Compound  Symmetry  Case  Functional  Result  experiment
WC-type tantalum monocarbide  No. 187  -  DFT (PBEsol)  crystal density 14.13 g/cm3; average nearest-neighbour interatomic distance 2.258 Å; a 3.027 Å; unit-cell edge length c 2.859 Å; mean bond length between the Ta site and its 6 nearest neighbours 2.258 Å  TaC (cubic, Fm-3m): density = 14.5 g/cm³ (293 K)
rock-salt NbC  Fm-3m  -  DFT (PBEsol)  crystal density 7.908 g/cm3; average nearest-neighbour interatomic distance 2.225 Å; a 4.450 Å; mean interatomic distance between niobium and its 6 nearest neighbouring atoms 2.225 Å  density = 7780 kg/m³ (298 K), a = 4.47 Å (face centered cubic)
rhombohedral Zr2VB6  No. 166  -  DFT (PBEsol)  crystal density 5.882 g/cm3; average nearest-neighbour interatomic distance 1.991 Å; a 5.360 Å; unit-cell edge length c 10.15 Å; mean interatomic distance between zirconium and its 12 nearest neighbouring atoms 2.464 Å; mean interatomic distance between vanadium and its 12 nearest neighbouring atoms 2.455 Å  -
rhombohedral CdZnO2  No. 160  -  DFT (PBEsol)  crystal density 6.257 g/cm3; average nearest-neighbour interatomic distance 2.018 Å; a 3.366 Å; unit-cell edge length c 17.02 Å; mean bond length between the O site and its 4 nearest neighbours 2.090 Å  -
rhombohedral GaInN2  No. 166  -  DFT (PBEsol)  crystal density 8.035 g/cm3; average nearest-neighbour interatomic distance 2.189 Å; a 3.138 Å; unit-cell edge length c 15.45 Å; mean bond length between the Ga site and its 6 nearest neighbours 2.154 Å  -
bct indium metal  -  -  DFT (PBEsol)  crystal density 7.457 g/cm3  density = 7.29 g/cm³ (face-centred tetragonal, 293 K, X-ray diffraction)
hexagonal ScMgGe  No. 194  -  DFT (r2SCAN)  crystal density 4.149 g/cm3; average nearest-neighbour interatomic distance 2.774 Å; a 4.550 Å; unit-cell edge length c 6.337 Å; mean bond length between the Mg site and its 7 nearest neighbours 2.879 Å  -
hcp elemental silver  No. 194  -  DFT (PBEsol)  crystal density 10.75 g/cm3; average nearest-neighbour interatomic distance 2.853 Å; a 2.853 Å; unit-cell edge length c 4.728 Å; mean bond length between the Ag site and its 12 nearest neighbours 2.867 Å  a = 2.93, c = 4.79 Å (diffraction); Ag (Fm-3m): density = 10.5 g/cm³ (bulk)
rhombohedral TlYS2  No. 166  -  DFT (PBEsol)  crystal density 5.936 g/cm3; average nearest-neighbour interatomic distance 2.837 Å; a 3.959 Å; unit-cell edge length c 22.10 Å; mean bond length between the Tl site and its 6 nearest neighbours 3.170 Å  a = 4.04, c = 22.47 Å (alpha-NaFeO2 type)
cubic CsHgBr3  No. 221  -  DFT (r2SCAN)  crystal density 5.394 g/cm3; average nearest-neighbour interatomic distance 3.037 Å; a 5.609 Å; mean bond length between the Hg site and its 6 nearest neighbours 2.804 Å  a = 5.78 Å (perovskite, cubic perovskite cell)
B2 cobalt monoaluminide  No. 221  -1% biaxial strain parallel to (001)  DFT (PBEsol)  crystal density 6.415 g/cm3; average nearest-neighbour interatomic distance 2.436 Å; minimum first-shell coordination distance d_min of Co 2.436 Å; maximum distance from Co to its first-shell neighbors 2.436 Å; out-of-plane strain normal to (001) 0.917 %  unstrained CoAl (Pm-3m): density = 6.04 g/cm³ (given as specific gravity)
GaAuPdSn  P3m1  -  DFT (PBEsol)  crystal density 10.63 g/cm3; average nearest-neighbour interatomic distance 2.650 Å; a 3.947 Å; unit-cell edge length c 5.693 Å; mean bond length between the Ga site and its 6 nearest neighbours 2.655 Å  -
trigonal TaNbSi  No. 156  -  DFT (PBEsol)  crystal density 9.722 g/cm3; average nearest-neighbour interatomic distance 2.538 Å; a 3.316 Å; unit-cell edge length c 5.414 Å; mean bond length between the Si site and its 6 nearest neighbours 2.540 Å  -
tetragonal B2AsN  No. 115  -  DFT (PBEsol)  crystal density 4.848 g/cm3; average nearest-neighbour interatomic distance 1.773 Å; mean interatomic distance between nitrogen and its 4 nearest neighbouring atoms 1.704 Å; mean interatomic distance between arsenic and its 4 nearest neighbouring atoms 1.981 Å  -
rock-salt TiN  Fm-3m  -  DFT (PBEsol)  crystal density 5.522 g/cm3; average nearest-neighbour interatomic distance 2.103 Å; a 4.206 Å; mean bond length between the N site and its 6 nearest neighbours 2.103 Å  density = 5.4 g/cm³ (cubic, 293 K), a = 4.23 Å
B1 strontium sulphide  -  uniaxial strain ε = -1% along [001]  DFT (PBEsol)  crystal density 3.767 g/cm3; average nearest-neighbour interatomic distance 2.954 Å; minimum first-shell coordination distance d_min of Sr 2.954 Å; maximum distance from Sr to its first-shell neighbors 2.988 Å; mean lateral strain ε_lat 0.133 %  unstrained SrS (cubic, Fm-3m): density = 3.7 g/cm³ (288 K)
inverse perovskite Ti3InN  -  -  DFT (PBEsol)  crystal density 6.326 g/cm3; average nearest-neighbour interatomic distance 2.247 Å; a 4.151 Å; mean bond length between the Ti site and its 2 nearest neighbours 2.075 Å  density = 6.15 g/cm³ (cubic, X-ray density), a = 4.19 Å (powder)
Ti  Fm-3m  -  DFT (PBEsol)  crystal density 4.762 g/cm3; average nearest-neighbour interatomic distance 2.869 Å; a 4.057 Å; mean interatomic distance between titanium and its 12 nearest neighbouring atoms 2.869 Å  Ti (fcc, Fm-3m): a = 4.02 Å (film, nanostructure, nanocrystalline, initial growth stage, ion-beam sputtered); Ti (α, hexagonal, P63/mmc): density = 4.5 g/cm³
cubic dirubidium selenide  -  +2.4% biaxial strain parallel to (001)  DFT (r2SCAN)  crystal density 3.088 g/cm3; average nearest-neighbour interatomic distance 3.522 Å; minimum first-shell coordination distance d_min of Rb 3.522 Å; maximum distance from Rb to its first-shell neighbors 3.522 Å; out-of-plane strain normal to (001) -1.824 %  unstrained Rb2Se (cubic, Fm-3m): density = 3.22 g/cm³ (298 K)
tetragonal Mo2PtCu  No. 99  -  DFT (r2SCAN)  crystal density 12.74 g/cm3; average nearest-neighbour interatomic distance 2.634 Å; a 3.226 Å; unit-cell edge length c 5.640 Å; mean bond length between the Pt site and its 14 nearest neighbours 2.865 Å  -
rhombohedral Al2SbP  No. 166  -  DFT (PBEsol)  crystal density 4.438 g/cm3; average nearest-neighbour interatomic distance 2.613 Å; a 3.673 Å; unit-cell edge length c 19.85 Å; mean bond length between the Sb site and its 6 nearest neighbours 2.871 Å  -
cubic strontium diiodide (SrI2)  No. 225  -  DFT (PBEsol)  crystal density 4.586 g/cm3; average nearest-neighbour interatomic distance 3.424 Å; a 7.908 Å; mean bond length between the I site and its 4 nearest neighbours 3.424 Å  SrI2 (Pbca): density = 4549 kg/m³ (298 K)
rock-salt ScN  Fm-3m  -1.2% biaxial strain in the (001) plane  DFT (r2SCAN)  crystal density 4.380 g/cm3; average nearest-neighbour interatomic distance 2.222 Å; minimum first-shell coordination distance d_min of N 2.222 Å; maximum distance from N to its first-shell neighbors 2.264 Å; out-of-plane strain normal to (001) 0.657 %  unstrained ScN (cubic, Fm-3m): density = 4.21 g/cm³ (theoretical (fully dense) density)
indium(III) nitride (InN)  -  -  DFT (PBEsol)  crystal density 6.946 g/cm3; average nearest-neighbour interatomic distance 2.153 Å; a 3.531 Å; unit-cell edge length c 5.703 Å; mean bond length between the In site and its 4 nearest neighbours 2.155 Å  density = 6.88 g/cm³, a = 3.54, c = 5.704 Å (hexagonal)